- KAgTa2O6 (R32): r²SCAN density 8.03 g/cm³, energy above competing phases 19 meV/atom, cohesive energy 6.24 eV/atom
- GdLiSe₂ (R-3m, #166): r²SCAN largest atomic moment 6.99 μB, magnetisation 0.00 T, lead of parallel spins over the best other order -1 meV per magnetic atom
- GdYCu4 (Imm2): r²SCAN largest atomic moment 7.12 μB, size of the spin polarisation at Fermi level 4 %
- La₂N₂S₂Ti (Fmm2, #42): r2SCAN+rVV10 volume 17.5 Å³/atom
- Ba₃Cl₃CsGe (Pmmm, #47): HSEsol computed band gap 0.30 eV
- AlLiNiTi (F-43m, #216): r²SCAN volume 12.8 Å³/atom
- Cu2ZnTiS4 (I-4): r²SCAN bulk modulus 84 GPa, shear modulus 25 GPa, Young's modulus 67 GPa
- HNi₄ (Pm-3m, #221): r²SCAN magnetic moment 0.48 μB/atom
- GaIrLi₂ (F-43m, #216): r²SCAN volume 13.1 Å³/atom [expt.: GaIrLi2 (Fm-3m): volume 13.77 Å³/atom (diffraction)]
- Br₆GeK₂ (Fm-3m, #225): r2SCAN+rVV10 magnetic moment 0.00 μB/atom
- K₄NbO₁₂Ta₃ (R-3m, #166), compare: mixture: RPBE against the same mixture energy in RPBE above the mixture of its competing phases 6 meV per atom
- K₄PdSn₄ (C2/c, #15): GGA-PBE magnetic moment 0.00 μB/atom
- Fe2O3 (Cmc21): r2SCAN+U gain of the lowest order found, collinear or not, over the try's own 0.0 meV per magnetic atom, gain of a non-collinear order with the crystal held 0.0 meV per magnetic atom, gain of a non-collinear order over the lowest collinear one 0.0 meV per magnetic atom, gain of a non-coplanar order over the lowest flat or collinear one 0.0 meV per magnetic atom, lead of the lowest order, collinear or not, over parallel spins 334 meV per magnetic atom, magnetisation with spins free to turn 0.00 T
- thiodithiazyl dichloride (P2₁, #4): PBE+D3 formation energy 0.17 eV/atom
- silver selenide (P42₁2, #90): r2SCAN+D4 volume 22.5 Å³/atom [expt.: Ag2Se (P212121): volume 19.80 Å³/atom (diffraction)]
- potassium tetrafluoroargentate(III) (I4/mcm, #140): r²SCAN magnetic moment 0.00 μB/atom
- CsN₂V (Fd-3m, #227): r2SCAN+rVV10 formation energy -1.03 eV/atom
- GaGe₂RhRu (P-4c2, #116): HSE computed band gap 0.09 eV
- CI₃Y₃ (P-31m, #162): r²SCAN largest atomic moment 0.09 μB, magnetisation 0.04 T, size of the spin polarisation at Fermi level 6 %, lead of parallel spins over the best other order 6.6 meV per magnetic atom
- Br₈Ge₂Sn₃ (P-3m1, #164): HSE computed least direct gap 0.44 eV
- Ge₂MgO₆Pb (R-3, #148): r2SCAN+rVV10 bulk modulus 65 GPa
- double perovskite Ca₂MnO₆W: HSE magnetic moment 0.00 μB/atom
- AgCs₂S₄V (Fddd, #70): r2SCAN+rVV10 density 3.79 g/cm³, energy above competing phases -40 meV/atom, cohesive energy 3.91 eV/atom
- AlPt₂Tm (R-3m, #166): GGA-PBE density 13.64 g/cm³, states at Fermi level 0.31 per eV per atom